monoclinic SnZnCs$_2$TeSe$_3$ (No. 8)
functional: MACE-MPA-0 (machine-learned potential)
average volume per atom: 37 A^3/atom

tetragonal PbAg$_8$ (No. 139)
functional: LDA
average volume per atom: 17 A^3/atom

cubic perovskite potassium niobate, at a pressure of 16 GPa
functional: HSE06
average volume per atom: 12 A^3/atom
experiment: KNbO3 (P4mm) at ambient pressure: volume = 12.98 Å³/atom (diffraction)

tetragonal GaHgSe$_2$ (No. 140), at a pressure of 8 GPa
functional: GAM
average volume per atom: 23 A^3/atom

monoclinic Nb$_4$Cr (No. 12)
functional: HSE06
average volume per atom: 17 A^3/atom

ZrSnSe2S2 (P-4), at 6 GPa
functional: r2SCAN
average volume per atom: 25 A^3/atom

trigonal Cd$_2$SnPb$_3$S$_6$ (No. 164)
functional: PBEsol
average volume per atom: 23 A^3/atom

Cu8Ru (I4/mmm)
functional: MACE-MPA-0 (machine-learned potential)
average volume per atom: 12 A^3/atom

zinc-blende Si$_{0.5}$Ge$_{0.5}$ (No. 216), uniaxial strain ∥ [001]: -2.4%
functional: Tersoff (force field)
average volume per atom: 21 A^3/atom

monoclinic ordered InTe$_{0.25}$S$_{0.75}$ (No. 12), Cm-type order, 50% pairs of dissimilar atoms
functional: r2SCAN
average volume per atom: 28 A^3/atom

cubic Ca$_3$GeO$_5$ (No. 215)
functional: PBEsol
average volume per atom: 14 A^3/atom

monoclinic TaSrH$_7$ (No. 11)
functional: PBEsol
average volume per atom: 9 A^3/atom

rhombohedral Ga$_4$Au$_3$AgO$_8$ (No. 166)
functional: HSE06
average volume per atom: 12 A^3/atom

Y4GeBiSe2 (P2/m)
functional: PBEsol
average volume per atom: 25 A^3/atom

MgReF6 (R-3), at 10 GPa
functional: PBEsol
average volume per atom: 11 A^3/atom

Zr2SiC (P63/mmc), +0.5% biaxial strain in the (0001) plane
functional: r2SCAN
average volume per atom: 16 A^3/atom

Zr3Ni4Ge2Si2 (Immm)
functional: HSE06
average volume per atom: 14 A^3/atom

cubic CoMo$_{15}$ (No. 221)
functional: SevenNet-0 (machine-learned potential)
average volume per atom: 16 A^3/atom

gamma-magnesium hydride
functional: HSE06
average volume per atom: 10 A^3/atom
experiment: MgH2 (P42/mnm): volume = 10.27 Å³/atom (diffraction)

tetragonal BiZnHf (No. 139)
functional: PBEsol
average volume per atom: 22 A^3/atom

monoclinic TaSn$_2$VTe$_7$Se (No. 6), at a pressure of 4 GPa
functional: rev-vdW-DF2
average volume per atom: 26 A^3/atom

Hf2MoIn (P4/mmm)
functional: revTPSS
average volume per atom: 19 A^3/atom

cubic BiKN$_2$ (No. 227)
functional: PBEsol
average volume per atom: 27 A^3/atom

orthorhombic inverse perovskite Ca$_3$SiO (No. 62)
functional: vdW-DF2
average volume per atom: 22 A^3/atom
experiment: volume = 20.98 Å³/atom (diffraction)

monoclinic ordered WSe$_{1.25}$S$_{0.75}$ (No. 8), uniaxial strain ∥ [010]: -1.5%
functional: r2SCAN+D3(BJ)
average volume per atom: 19 A^3/atom

orthorhombic ordered AlP$_{0.4}$As$_{0.2}$Sb$_{0.4}$ (No. 44), at a pressure of 6 GPa
functional: HSE06
average volume per atom: 23 A^3/atom

monoclinic Al$_6$WTi (No. 12), uniaxial strain ∥ [100]: +1%
functional: r2SCAN
average volume per atom: 15 A^3/atom

orthorhombic Ga$_2$IrLa (No. 63)
functional: r2SCAN
average volume per atom: 21 A^3/atom

monoclinic Bi$_4$CrTe$_7$ (No. 12), under biaxial strain of -1.6% in the (010) plane
functional: CHGNet 0.3.0 (machine-learned potential)
average volume per atom: 33 A^3/atom

tetragonal AlCu$_3$Ag$_4$ (No. 139), uniaxial strain ∥ [001]: +1.2%
functional: r2SCAN
average volume per atom: 15 A^3/atom

orthorhombic red lead (Pb$_3$O$_4$) (No. 55), under biaxial strain of +0.5% in the (001) plane
functional: MACE-MPA-0+D3(BJ) (machine-learned potential)
average volume per atom: 17 A^3/atom
experiment: unstrained Pb3O4 (P42/mbc): volume = 18.20 Å³/atom (293 K, diffraction)

rhombohedral CaMnCl6 (R-3)
functional: TPSSh
average volume per atom: 25 A^3/atom